[PET-MAD-S 1.6 (machine-learned potential)] Al3NPSb (space group Cm), +1% strain applied along the [100] axis: volume per atom = 18.5 Å^3/atom
[PBEsol] Al2B3InN6 (space group Cm): average electron effective mass = 0.42 mₑ
[PBE] Mo2ReS5Se, sheet, ε_biax = -0.8% in plane: theoretical E_gap = 0.00 eV
[PET-OMat-S (machine-learned potential)] ordered Ta0.5Nb0.5C (space group P-6), +2.4% equibiaxial strain in (0001), other strain components zero: energy difference ΔE with respect to the unstrained lattice = 23.97 meV per atom, average in-plane stress (tensile positive) = 12.56 GPa
[PBEsol] F3LiTa (space group P63/mmc), -1.6% strain applied along the [1-100] axis: density of states within about 0.2 eV of the Fermi energy = 0.894 states/eV per atom, energy difference ΔE with respect to the unstrained lattice = 0.067 meV per atom, applied uniaxial stress (σ > 0 for tension) = -0.067 GPa
[SevenNet-0 (machine-learned potential)] columbite-type magnesium metaniobate: volume per atom = 11.9 Å^3/atom; vs experiment: volume = 11.31 Å³/atom (diffraction)
[PET-OMAD-S (machine-learned potential)] ordered Mg0.25Zn0.75O (space group I-42m), biaxially strained by -1.2% in the (001) plane: volume per atom = 11.7 Å^3/atom
[PBEsol] Li2Na2OSe (space group R3m): volume per atom = 16.5 Å^3/atom
[r²SCAN+D3(BJ)-ATM] I6LiNaO16 (space group P-4), biaxially strained by -1.6% in the (100) plane (remark: doubtful: the cells may differ in a second way, such as a distortion that only some of them made, so their differences needn't come from the stated change): theoretical E_gap = 3.44 eV
[revPBE] tetragonal lead titanium oxide, biaxially strained by +1.2% in the (100) plane: energy difference ΔE with respect to the unstrained lattice = 1.290 meV per atom, average in-plane stress (tensile positive) = 1.180 GPa
[AM05] Co3Mn5N2 (space group Pmm2), sheared by +2.4% between the [010] and [100] axes (remark: doubtful): net magnetization = 0.75 Bohr magnetons per atom
[PBEsol] I2O5 (iodine(V) oxide) (space group P21/c): average electron effective mass = 0.77 mₑ
[PBEsol] C7Ta6Zr (space group R-3m), pressure: 8 GPa: volume per atom = 10.9 Å^3/atom
[r²SCAN] AlGaIn3P5 (space group Imm2), sheared by +1.8% between the [100] and [010] axes: average electron effective mass = 0.14 mₑ
[SevenNet-l3i5 (machine-learned potential)] BiHf2NaO6 (space group Fm-3m): volume per atom = 13.9 Å^3/atom
[MACE-MPA-0 (machine-learned potential)] As2GaO8Sc (space group P-4): heat of formation = -2.00 eV/atom